Compound; Symmetry; Method; Remark; Heat of formation [eV/atom]; experiment
Be2CdZn3Se6; P3m1, no. 156; PET-OMat-S (machine-learned potential); -; -0.7; -
SrTiP2O8; P-3, no. 147; BLYP; -; -2.8; -
La2Ru2Zn; Immm; r2SCAN+rVV10; doubtful: it includes the strain energy of another functional's geometry; -0.3; -
CuH2N; P-421m; LDA; doubtful: it relaxed to a cell whose proportions differ from the given one's by over 8%; -0.1; -
Y3GaAlN5; R3m; r²SCAN; -; -1.2; -
yttrium vanadate (YVO4); Cmcm, no. 63; GAM; doubtful: it includes the strain energy of another functional's geometry; -2.6; -
MnHfBr6; R-3; r2SCAN+rVV10; -; -1.6; -
Cs2AuBr; P4/mmm, no. 123; LDA; -; -1.2; -
YPtGe; P63mc, no. 186; r²SCAN; doubtful; -1.2; -
SnMoS4; Cm, no. 8; r2SCAN+rVV10; -; -0.5; -
Ti4Mo3Pt; Pmmm, no. 47; r2SCAN+rVV10; -; -0.4; -
MnRuPtAl; F-43m, no. 216; HSE06; -; -0.8; -
La3Tl2Ga; P-3m1, no. 164; PET-MAD-S 1.6 (machine-learned potential); -; -0.5; -
NbRuCu; I4mm, no. 107; r2SCAN+SOC; -; -0.1; -
Cu2SiS3; Imm2, no. 44; HSE06; -; -0.6; -
In2GaAsSb2; Cm, no. 8; PET-OMat-S (machine-learned potential); -; 0.0; -
PtAuAg2; P4mm; PBEsol+SOC; doubtful: it includes the strain energy of another functional's geometry; 0.0; -
barium aluminum oxide (BaAl2O4); C2, no. 5; MACE-MPA-0 (machine-learned potential); -; -3.2; BaAl2O4 (hexagonal, P63): formation enthalpy -2324.2 kJ/mol, or -3.4412 eV/atom (298 K)
Mg2NiZn3; R-3m, no. 166; LDA; -; -0.3; -
HfPt; P21/m, no. 11; r2SCAN+SOC; doubtful: it includes the strain energy of another functional's geometry; -1.2; HfPt (Cmcm): formation enthalpy -226 kJ/mol, or -1.171 eV/atom (experimental value quoted from Gachon et al.)
AgMnAlTe3; P1; r²SCAN; -; -0.5; -
TiPtAuAg; I-4m2, no. 119; AM05; -; -0.4; -
K3Cu2AgC6; C2/m; r²SCAN; -; 0.2; -
BiInS3; P21/m, no. 11; HSE06; doubtful: it includes the strain energy of another functional's geometry; -0.5; -